DFT results

With DFT-HSE06, we obtain for tetragonal iron vanadium oxide (FeVO₄) [I4̄] a largest sphere-integrated Fe moment magnitude of 3.83 μB. Experimentally, FeVO4 (P-1) has an ordered moment of 4.51 μB (for Fe, the largest of three sites, along the ellipse's major axis, at 2 K, by neutron diffraction).
Calculations on Ni2FeV3(PO4)6 [P1] with DFT-HSE06 yield a largest sphere-integrated Fe moment magnitude of 4.04 μB, a largest sphere-integrated Ni moment magnitude of 1.78 μB and a largest sphere-integrated V moment magnitude of 1.51 μB.